Simulation summary

With DFT (PBE), we obtain for Ge₂SiN₄ (P2₁/m) (+1% uniaxial strain along [001]) a lattice constant a of 7.938 Å, a lattice constant b of 3.044 Å, a lattice constant c of 8.055 Å, a density of 4.517 g/cm³, a mean distance to the nearest neighbour of 1.791 Å and a shortest distance from Ge to its first shell of neighbours of 1.843 Å.

Calculations on monoclinic HfO2 (P21/c) (-1.5% biaxial strain in the (100) plane, other dimensions held) with DFT (PBE) yield a mean electron effective mass of 1.41 electron masses.

Calculations on YAl₃N₄ (P3m1) with DFT (PBE) yield a density of 3.791 g/cm³, a mean distance to the nearest neighbour of 1.940 Å, a lattice constant a of 3.272 Å, a lattice constant c of 10.67 Å and a mean distance from the Y site to its 4 nearest neighbours of 2.184 Å.

With MACE-MPA-0 (machine-learned potential), we obtain for Ni₅Au₂ (C2/m) a formation energy of 0.1 eV per atom.

Calculations on Al₃PAs₂ (I4̄m2) with DFT (PBEsol) yield a hole mass (harmonic mean over directions) of 0.268 m_e, a shear modulus (Hill average) of 41.45 GPa, a Young's modulus (Hill average) of 105.4 GPa, an elastic constant C11 of 140.9 GPa and an elastic constant C12 of 32.34 GPa.

With r2SCAN meta-GGA, we obtain for CeOS (F4̄3m) (remark: doubtful) a mean electron effective mass of 3.31 electron masses.

With DFT (PBEsol), we obtain for PdCo4 (I4/mmm) a formation energy of 0.1 eV per atom.

Calculations on ordered SnSSe₀.₅Te₀.₅ (P3m1) (+1% biaxial strain in the (0001) plane) with PBE+D3(BJ) yield a volume of 25 Å³ per atom.

With rev-vdW-DF2, we obtain for NaBiSe₂ (Fd3̄m) a mean electron effective mass of 0.24 electron masses.

With SevenNet-0+D3(BJ) (machine-learned potential), we obtain for HfGe2SiO8 (C2/m) a lowest optical phonon at the zone centre (negative if imaginary) of 96.68 cm⁻¹.

With DFT (PBEsol), we obtain for Pt2Pd2GeSi3 (Pm) a density of 10.47 g/cm³, a mean distance to the nearest neighbour of 2.430 Å, a lattice constant a of 5.609 Å, a lattice constant b of 3.551 Å, a lattice constant c of 6.048 Å and a β of the conventional cell of 90.08 °.

With SCAN, we obtain for a two-dimensional structure of titanium diselenide (TiSe₂) a density of states within about 0.2 eV of the Fermi level of 0.249 states/eV per atom.

Calculations on LaCoSi₂O₇ (Cmme) with r2SCAN meta-GGA yield a net magnetic moment of 0.0 μB per atom.

With r2SCAN meta-GGA, we obtain for ordered Hf₁.₅Zr₀.₅NbN₃ (P3m1) (+1.2% biaxial strain in the (0001) plane) (remark: doubtful) an energy relative to the unstrained cell of 4.801 meV/atom.

Calculations on MoCoCdAl₉ (P6̄m2) with PBE+rVV10L (remark: doubtful: the average over energy may be far from the value at the Fermi level itself, and can even change the other way) yield a density of states within about 0.4 eV of the Fermi level of 0.475 states/eV per atom.

With PW91, we obtain for AgCuBr₂ (P3m1) (+1.5% biaxial strain in the (0001) plane) a hole mass (harmonic mean over directions) of 0.543 m_e.

With Stillinger-Weber (force field), we obtain for CdHgZn2S4 (P3m1) an elastic constant C44 of 26.28 GPa, a Poisson's ratio (Hill average) of 0.326, a longitudinal speed of sound in a polycrystal of 4.861 km/s, a transverse speed of sound in a polycrystal of 2.472 km/s and an elastic Debye temperature of 293.3 K.

Calculations on P2O3 (Fd-3m) with r²SCAN+D3(BJ) yield a Poisson's ratio (Hill average) of 0.248, a longitudinal speed of sound in a polycrystal of 2.745 km/s, a transverse speed of sound in a polycrystal of 1.590 km/s and an elastic Debye temperature of 206.6 K.

Calculations on AgIn (C2/m) (+3% biaxial strain in the (001) plane) with DFT (PBEsol) (remark: without LO-TO splitting) yield a highest zone-center phonon frequency of 160 cm⁻¹.

With DFT (PBE), we obtain for rutile-type tungsten dioxide a volume of 11 Å³ per atom. In experiments on WO2 (P21/c), the volume is 11.09 Å³/atom (diffraction).

Calculations on KIn₂CAs (P4mm) with PET-OMat-S (machine-learned potential) yield a bulk modulus of 28 GPa.

With DFT (PBEsol), we obtain for ordered SrHf₀.₅Ti₀.₅O₃ (Pmm2) (remark: doubtful) a mean electron effective mass of 0.89 electron masses.

Calculations on CaLaAlO₄ (I4mm) with DFT (PBEsol) yield a computed smallest direct gap of 3.380 eV.

Calculations on CsCl-type TiRu (+3% uniaxial strain along [001]) with DFT-LDA yield a density of states within about 0.2 eV of the Fermi level of 0.273 states/eV per atom, a mean Fermi velocity of 6.584 10⁵ m/s and a uniaxial stress, positive in tension of 10.26 GPa.

Calculations on boron carbide (B₁₃C₂) with DFT (PBE) yield a lattice constant a of 5.656 Å, a lattice constant c of 12.12 Å, a density of 2.441 g/cm³ and a mean distance to the nearest neighbour of 1.639 Å. In the lab, B13C2 (R-3m) shows a = 5.633, c = 12.164 Å (rhombohedral, 300 K, X-ray diffraction). In the lab, B6.5C (alloy, R-3m) shows a density of 2.44 g/cm³ (X-ray).

Calculations on VGe₂Sb (R3m) (-1.6% biaxial strain in the (0001) plane) with DFT (PBEsol) yield a lattice constant a of 3.574 Å, a lattice constant c of 20.38 Å, a density of 7.026 g/cm³, a mean distance to the nearest neighbour of 2.561 Å, a shortest distance from Ge to its first shell of neighbours of 2.509 Å and a longest distance from Ge to its first shell of neighbours of 2.993 Å.

With DFT (PBEsol), we obtain for zirconium silicate (ZrSiO₄) (P2) a density of 2.685 g/cm³, a mean distance to the nearest neighbour of 1.714 Å, a lattice constant a of 5.746 Å, a lattice constant b of 6.206 Å, a lattice constant c of 9.544 Å and a β of the conventional cell of 92.13 °. As measured, ZrSiO4 (phase not stated) has a density of 4.7 g/cm³.

Calculations on MgFeF₄ (Cmmm) with DFT (PBE) yield a volume of 12 Å³ per atom.

With DFT (PBE), we obtain for MoAg (Cmmm) (+3% uniaxial strain along [100]) a density of states within about 0.2 eV of the Fermi level of 0.703 states/eV per atom and a mean Fermi velocity of 5.575 10⁵ m/s.

With DFT (PBEsol), we obtain for Hf2Si3Ge5 (I-4m2) a formation energy of 0.3 eV per atom.

With PBE+D3(BJ), we obtain for PbHg₃Se₂Te₂ (Cm) (remark: doubtful: the gap is so narrow that the bands may be inverted) a hole mass (harmonic mean over directions) of 0.648 m_e.

With rVV10, we obtain for Sn4SiC3 (Pmm2) a longest distance from Sn to its first shell of neighbours of 3.017 Å.